DFT results

Calculations on monoclinic Be2BrF3 [P21] with HSE06 hybrid DFT yield a calculated band gap of 6.75 eV.
With r²SCAN+rVV10, we obtain for tetragonal K2BeGeS4 [I-42m] a calculated band gap of 2.96 eV.
Calculations on Au4Zn3Bi2 [I4/mmm] with r²SCAN+rVV10 yield a calculated band gap of 0.00 eV.
Calculations on alpha-NaVO3 [C2/c] with r2SCAN meta-GGA yield a calculated band gap of 3.62 eV. When NaVO3 (C2/c) is measured, the band gap is 3.1 eV (powder, 295 K, diffuse reflectance).
Calculations on rhombohedral TlAsTe2 [R-3m] with HSE06 hybrid DFT yield a calculated band gap of 0.48 eV. When TlAsTe2 (amorphous) is measured, the optical gap is 0.62 eV (300 K).
Calculations on CsNbSe2S [Cmc21] with HSE06 hybrid DFT yield a calculated band gap of 0.69 eV.
With r2SCAN meta-GGA, we obtain for trigonal NiThS2 [P3m1] a calculated band gap of 0.66 eV.
With r2SCAN meta-GGA, we obtain for RbBa3Bi4O12 [Im-3m] a calculated band gap of 0.00 eV.
Calculations on trigonal Ra2BaF6 [P-3m1] with r2SCAN meta-GGA yield a calculated band gap of 6.79 eV.
Calculations on orthorhombic K2ZnTe2 [Ibam] with HSE06 hybrid DFT yield a calculated band gap of 2.89 eV. In experiments on it, the band gap is 3.0 eV (powder, optical).
With r²SCAN+rVV10, we obtain for rhombohedral AgSnSb3Te3 [R3m] a calculated band gap of 0.00 eV.
Calculations on NaTaB2O6 [Pmn21] with r2SCAN meta-GGA yield a calculated band gap of 4.48 eV.
Calculations on tetragonal NaZnAs [P4/nmm] with HSE06 hybrid DFT yield a calculated band gap of 1.22 eV.
Calculations on TlBiS2 [I41/amd] with r²SCAN+rVV10 yield a calculated band gap of 0.00 eV. As measured, TlBiS2 (R-3m) has a band gap of 0.4 eV.
Calculations on hexagonal NaI [P63/mmc] with r²SCAN+rVV10 yield a calculated band gap of 4.10 eV. Experiment gives NaI (Fm-3m) a band gap of 5.8 eV.
Calculations on monoclinic K3Au2(CN)2 [C2/m] with r2SCAN meta-GGA yield a calculated band gap of 0.00 eV.
With HSE06 hybrid DFT, we obtain for tetragonal LiTl4GaO4 [I-4] a calculated band gap of 2.21 eV.
Calculations on BCN [Imm2] with HSE06 hybrid DFT yield a calculated band gap of 1.22 eV.
Calculations on ZnGeCl4 [P21/c] with HSE06 hybrid DFT yield a calculated band gap of 4.72 eV.
With r²SCAN+rVV10, we obtain for CsAgH2 [P4/mmm] a calculated band gap of 1.77 eV.
Calculations on orthorhombic Na2ZrCl6 [P212121] with HSE06 hybrid DFT yield a calculated band gap of 4.97 eV.
With HSE06 hybrid DFT, we obtain for rhombohedral LiHgTa2O6 [R-3] a calculated band gap of 4.15 eV.
With r²SCAN+rVV10, we obtain for tetragonal CsI2 [P4/mmm] (spin polarization neglected) a calculated band gap of 0.00 eV.
With r2SCAN meta-GGA, we obtain for SrPdZn2 [Cmcm] a calculated band gap of 0.00 eV.
Calculations on BaCl2 [P-62m] with HSE06 hybrid DFT yield a calculated band gap of 5.84 eV.
With HSE06 hybrid DFT, we obtain for monoclinic Li3NbO4 [C2/m] a calculated band gap of 5.85 eV.
Calculations on CsRb3NaH5 [P4/nmm] with r²SCAN+rVV10 yield a calculated band gap of 3.07 eV.
Calculations on PdZrCl6 [C2/m] with HSE06 hybrid DFT yield a calculated band gap of 2.62 eV.
With HSE06 hybrid DFT, we obtain for monoclinic HfBr2Cl2 [P2/c] a calculated band gap of 4.44 eV.
With HSE06 hybrid DFT, we obtain for beta-GaSe [P63/mmc] a calculated band gap of 1.88 eV. In the lab, it shows a band gap of 2.0 eV.
With HSE06 hybrid DFT, we obtain for zircon-type LuPO4 a calculated band gap of 7.99 eV. Experimentally, it has a band gap of 8.27 eV (approximate).
Calculations on orthorhombic Na2MgSiO4 [Pna21] with DD-r²SCANH yield a calculated band gap of 8.20 eV.